DFT results

monoclinic Zn4SnSiO8 (C2/m, No. 12)
functional: LAK
effective mass of electrons: 0.28 m_e

monoclinic Mn2NCl (Pm, No. 6)
functional: r2SCAN+rVV10
net magnetization: 0.00 μB/atom

tetragonal zirconium germanate (P-4m2, No. 115)
functional: DFT (r2SCAN)
effective mass of electrons: 0.30 m_e

hexagonal NbW3S8 (P-6m2, No. 187)
functional: GFN1-xTB (tight binding)
lowest optical phonon frequency at Γ (imaginary shown as negative): 12.89 1/cm

vacancy-ordered double perovskite cesium hexachlorostannate, (001) plane strained biaxially by -1.2%
functional: r2SCANh
calculated smallest valence-to-conduction band gap at the same k-point: 3.898 eV
lab value: unstrained Cs2SnCl6 (cubic vacancy-ordered double perovskite, Fm-3m): optical gap 3.97 eV (powder, UV-visible reflectance/absorption)

4H-silicon carbide, (0001) plane strained biaxially by -1.2%
functional: PET-OMAD-S (machine-learned potential)
energy difference ΔE with respect to the unstrained lattice: 5.447 meV/atom
average of the two in-plane principal stresses (tension taken as positive): -7.183 GPa

cubic LaLuAl2O6 (Fm-3m, No. 225)
functional: HSE06@PBE
calculated smallest valence-to-conduction band gap at the same k-point: 5.014 eV

hexagonal AlBNAs (P-6m2, No. 187)
functional: PBE+D3(BJ)
V/N: 14.9 Å3/atom

In3GaAl2N6 (Cm), +1.2% biaxial strain in the (001) plane
functional: DFT (PBEsol)
V/N: 13.2 Å3/atom

tetragonal In2GaAl3P6 (P-4m2, No. 115), (110) plane strained biaxially by -2%
functional: PET-OMat-S (machine-learned potential)
energy difference ΔE with respect to the unstrained lattice: 6.413 meV/atom
average of the two in-plane principal stresses (tension taken as positive): -2.338 GPa

trigonal YScV2O6 (P-3m1, No. 164), ferromagnetic
functional: DFT (PBE)
V/N: 12.0 Å3/atom

Ba2TiSi2O8 (P4bm), +1.5% biaxial strain in the (001) plane
functional: DFT (r2SCAN)
remark: doubtful
effective mass of electrons: 3.12 m_e

trigonal ZrSnS3Se (P3m1, No. 156)
functional: r2SCAN+rVV10
calculated smallest valence-to-conduction band gap at the same k-point: 1.574 eV

cubic lanthanum aluminate, -1.5% [110] uniaxial strain
functional: WC
remark: doubtful
orientationally averaged effective hole mass (harmonic average): 0.912 m_e

monoclinic GeSn4C (Cm, No. 8)
functional: DFT (PBEsol)
ρ: 6.104 g/cm3
avg. NN distance r_NN: 2.293 Å
a-axis lattice constant: 13.73 Å
lattice constant b: 4.094 Å
unit-cell edge length c: 5.981 Å
angle between the a and c axes of the conventional cell: 115.1 degrees

beta-magnesium chloride (P-3m1, No. 164), (0001) plane strained biaxially by +1.5%
functional: PET-OMat-S+D3(BJ) (machine-learned potential)
remark: without LO-TO splitting
top zone-centre optical mode: 334 1/cm

cubic Ni3Pd (Pm-3m, No. 221), at the lattice parameters of PdPt3
functional: DFT (PBE)
net magnetization: 0.69 μB/atom
lab value: unstrained Ni0.75Pd0.25 (alloy, Fm-3m): saturation moment per atom 0.59 μB

trigonal InGaPAs (P3m1, No. 156), biaxially strained by -2.4% in the (0001) plane, cell otherwise fixed
functional: DFT (PBEsol)
lowest optical phonon frequency at Γ (imaginary shown as negative): 40.68 1/cm

rhombohedral Lu2ScAlO6 (R3, No. 146)
functional: DFT (PBEsol)
ρ: 7.494 g/cm3
avg. NN distance r_NN: 1.986 Å
a-axis lattice constant: 5.462 Å
unit-cell edge length c: 26.65 Å

tetragonal cerium vanadate (I41/amd, No. 141)
functional: DFT (PBE)
a-axis lattice constant: 7.371 Å
unit-cell edge length c: 6.476 Å
ρ: 4.815 g/cm3
avg. NN distance r_NN: 1.849 Å
shortest Ce–X distance (X in the first shell): 2.403 Å
largest Ce–ligand distance in the first coordination shell: 2.512 Å
lab value: a = 7.383, c = 6.485 Å (zircon, powder, XRD), density 4.8 g/cm³ (wakefieldite, zircon type, calculated from X-ray cell, natural mineral with small Pb content)

delta-Pd2Al3 (P-3m1)
functional: AM05
calculated band gap: 0.00 eV

LaZn5 (P6/mmm)
functional: DFT (PBEsol)
a-axis lattice constant: 5.366 Å
unit-cell edge length c: 4.192 Å
ρ: 7.400 g/cm3
avg. NN distance r_NN: 2.688 Å
lab value: a = 5.43, c = 4.23 Å (Zn5Ca type)

MgZn3O4 (Amm2)
functional: DFT (PBE)
orientationally averaged effective hole mass (harmonic average): 0.609 m_e

Cd6SSe5 (R3)
functional: PBE0
calculated band gap: 2.35 eV